r2SCAN meta-GGA predicts that tetragonal Cs3F10OTe2 [I4/mmm, No. 139] has an average electron effective mass of 10.00 mₑ.

r2SCAN+rVV10 shifted to the HSE06 gap gives Rb3Ce2TbS6 [C2/m] (remark: 4f levels left out) an optical absorption edge at 1 μm⁻¹ (direct transitions only) of 3.01 eV, a computed onset–gap separation (E_onset − E_gap) of 0.08 eV, an optical absorption edge at 10 μm⁻¹ (direct transitions only) of 5.40 eV, a direct absorption coefficient at 589 nm of 0.00 per μm and an ideal solar cell efficiency for a 0.5 μm thick absorber with direct absorption only of 3.8 %.

r2SCAN+rVV10 predicts that monoclinic AmCl2S2 [C2/m, No. 12] has a B/G of 2.52, a longitudinal sound velocity of 2.35 km s⁻¹, a transverse speed of sound of 1.20 km s⁻¹, an average acoustic velocity of 1.34 km s⁻¹, a Debye temperature θD of 134 K and a minimum lattice thermal conductivity of 0.30 W/mK.

r2SCAN meta-GGA predicts that tetragonal Ge2HfMn2 [I4/mmm, No. 139] has a rigidity modulus of 69.0 GPa, an elastic modulus (E) of 175 GPa, a Poisson ratio (ν) of 0.27, a volumetric mass density of 9.34 g/cm^3, an inverse volume compressibility of 127 GPa and a Ranganathan–Ostoja-Starzewski anisotropy index of 0.84.

r2SCAN+rVV10 gives orthorhombic AsLaOSr [Pmc21, No. 26] a ∂Eg/∂p of -2.5 meV/GPa, a computed volumetric deformation potential of the energy gap of 0.13 eV, a computed change in the smallest direct energy gap per unit volumetric strain of 0.13 eV and an inverse volume compressibility of 53.3 GPa.

r2SCAN meta-GGA predicts that rhombohedral Be17Ta2 [R-3m, No. 166] has an avg. Bader charge (Ta) of 0.61 e.

r2SCAN meta-GGA gives monoclinic AmK3O6Ra2 [C2/m, No. 12] a hole eff. mass (2° from a) of 4.5 mₑ, a hole mass along the b-axis of 7.6 mₑ and a mh* (2° from c*) of 12 mₑ.

r2SCAN meta-GGA gives CoIn2 [P-1] an atomic volume of 18.5 Å³/atom. When CoIn2 (Fddd) is measured, the volume is 18.46 Å³/atom (diffraction).

r2SCAN meta-GGA predicts that orthorhombic MnN2W [Pbcm, No. 57] has an electron DOS effective mass of 1.4 mₑ, a conduction band effective density of states Nc at 300 K of 4.4e+19 per cm³, an energy separation to the next conduction band of the same spin of 0.00 eV, a hole effective mass of 1.4 mₑ, a density of states effective mass of holes of 1.4 mₑ and a valence band effective density of states Nv at 300 K of 4e+19 per cm³.

r2SCAN meta-GGA predicts that orthorhombic BaIn2Sn4 [Cmmm, No. 65] has an unscreened free-carrier plasma energy ħω_p of 5.28 eV, a minimum Drude plasma frequency over polarization directions of 3.21 eV, an energy of the lowest plasmon mode of 11.44 eV, a Q_LSP (−ε′/ε″) at 633 nm of 0.56, a total solar absorptance of an opaque surface of 28 % and a luminous transmittance of a 10 nm thick film of 20 %.

r2SCAN+rVV10 predicts that trigonal AgAl2Cl8Cs [P-3, No. 147] has an avg. Bader vol. (Cs) of 36.9 Å3, an avg. Bader vol. (Ag) of 19.4 Å3, an avg. Bader vol. (Al) of 4.5 Å3 and an avg. Bader vol. (Cl) of 32.2 Å3.

r2SCAN+rVV10 predicts that triclinic C20H16N4O16Yb2 [P-1, No. 2] has a rigidity modulus of 16.0 GPa, an elastic modulus (E) of 41.2 GPa, a Poisson ratio (ν) of 0.29, a volumetric mass density of 2.72 g/cm^3, an inverse volume compressibility of 29.6 GPa and a Ranganathan–Ostoja-Starzewski anisotropy index of 1.3.

r2SCAN meta-GGA gives monoclinic Ag2Mg2O6Te [C2/m, No. 12] a bulk modulus of 84 GPa.

r2SCAN meta-GGA predicts that hexagonal BaGe3O9Zr [P-6c2, No. 188] has a ∂Eg/∂p of 43.5 meV/GPa, a computed volumetric deformation potential of the energy gap of -4.15 eV, a computed change in the smallest direct energy gap per unit volumetric strain of -4.05 eV and an inverse volume compressibility of 95.4 GPa.

HSE06 hybrid DFT gives orthorhombic Cu3F8Rh [C222, No. 21] a computed band gap Eg of 0.00 eV.

r2SCAN meta-GGA predicts that LiLaOSe [P4/nmm] has an energy spacing of the two uppermost valence bands of 0.00 eV.